rhombohedral LaAlO3 (R-3c), +1% uniaxial strain along [11-20] by DFT (PBEsol) => ΔE vs. the undeformed cell 0.621 meV/atom, uniaxial stress (tension positive) 2.599 GPa
YLa$_3$O$_4$F$_4$ (I4mm) by DFT (PBEsol) => incompressibility 118 GPa
In$_4$PAs$_2$Sb (Pmm2) by DFT (r2SCAN) => lowest zone-center optical phonon frequency (negative if imaginary) 43.54 cm⁻¹, average κ$_L$ at 300 K (isotopically pure) 13.97 W/(m K)
Au2N2C2SO (Pm), +1% biaxial strain in the (001) plane by r2SCAN+D3(BJ) => mean atomic volume 18 Å³ per atom
CuPtTi$_4$ (P4/mmm) by PET-OMat-S (machine-learned potential) => elastic tensor component C$_{44}$ 89.85 GPa, ν$_H$ 0.327, longitudinal sound velocity v$_l$ (polycrystalline) 5.092 km s⁻¹, transverse elastic wave velocity in the polycrystal 2.582 km s⁻¹, Θ$_D$ (elastic) 343.3 K
ZnSrBaTeO$_6$ (F$\bar{4}$3m) by LDA+U (remark: doubtful) => orientationally averaged effective hole mass (harmonic average) 1.101 m_e
WC-type MoN by DFT-LDA => density of states N(E) averaged over approximately E$_F$ ± 0.2 eV 0.517 states/eV per atom, average electron speed at the Fermi level 6.524 10⁵ m/s
NbMo (Amm2) by DFT (PBEsol) => theoretical bandgap 0.0 eV
Hf3PtS3Se5 (P3m1), +2% biaxial strain in the (0001) plane by rVV10 => mean atomic volume 24 Å³ per atom
ZrS$_2$ (R$\bar{3}$m), at the lattice parameters of ZrSe$_2$ by optB88-vdW (remark: without LO-TO splitting) => highest optical phonon frequency at Γ 292 cm⁻¹ [lab value: unstrained ZrS2 (P-3m1): highest zone-centre phonon = 335 cm⁻¹ (Raman at room temperature)]
RuCuAl4 (P4/mcc) by DFT (PBEsol) => mean atomic volume 15 Å³ per atom
In$_4$AuCu (P4/mmm) by hybrid DFT (HSE06) => density of states N(E) averaged over approximately E$_F$ ± 0.2 eV 0.296 states/eV per atom
Mg2Al2Se3Te2 (P-3m1) by vdW-DF3-opt2 => mean atomic volume 26 Å³ per atom
RhBr$_3$ (C2/m) by r2SCAN+D3(BJ) (remark: without LO-TO splitting) => highest optical phonon frequency at Γ 257 cm⁻¹
GaAgGeSe$_4$ (I$\bar{4}$) by DFT (r2SCAN) => theoretical bandgap 1.6 eV [lab value: GaAgGeSe4 (tetragonal): band gap = 2.27 eV]
ZrNi2P2 (P-3m1) by DFT (PBEsol) => crystallographic density D$_x$ 6.396 g/cm3, average nearest-neighbor distance 2.291 Å, a-axis lattice constant 3.676 Å, c-axis lattice parameter 6.003 Å, average Zr-site bond length (6 nearest neighbors) 2.656 Å
In$_2$Ga$_3$P$_4$Sb (Imm2), at the lattice parameters of Ga$_3$In$_2$As$_4$Sb by DFT (r2SCAN) => average nearest-neighbor distance 2.540 Å, average P-site bond length (4 nearest neighbors) 2.534 Å
Au$_2$Pt (P$\bar{3}$m1) by hybrid DFT (HSE06) => density of states N(E) averaged over approximately E$_F$ ± 0.4 eV 0.321 states/eV per atom
Y2SiC2N6 (C2/m) by DFT (PBEsol) (remark: doubtful: the cell and its end members may not have kept one structure) => E$_{mix}$ (ref. Y$_2$C$_3$N$_6$ and Y$_2$Si$_3$N$_6$, both C2/m) 262.9 meV/atom
PtTiSi (F$\bar{4}$3m) by DFT-LDA => formation energy from the elements -1.0 eV/atom
VCu (Pm-3m) by DFT (r2SCAN) => density of states N(E) averaged over approximately E$_F$ ± 0.2 eV 0.780 states/eV per atom, average electron speed at the Fermi level 2.137 10⁵ m/s
NbTaCTe$_2$ (C2/m) by rVV10 => lowest zone-center optical phonon frequency (negative if imaginary) 73.50 cm⁻¹
TlTeS (P1), +0.75% biaxial strain in the (001) plane by DFT (r2SCAN) (remark: without LO-TO splitting) => highest optical phonon frequency at Γ 331 cm⁻¹
SrZrO3 (Pnma), +1% biaxial strain in the (001) plane by DFT (r2SCAN) => mean atomic volume 14 Å³ per atom [lab value: unstrained SrZrO3 (Pnma): volume = 13.79 Å³/atom (diffraction)]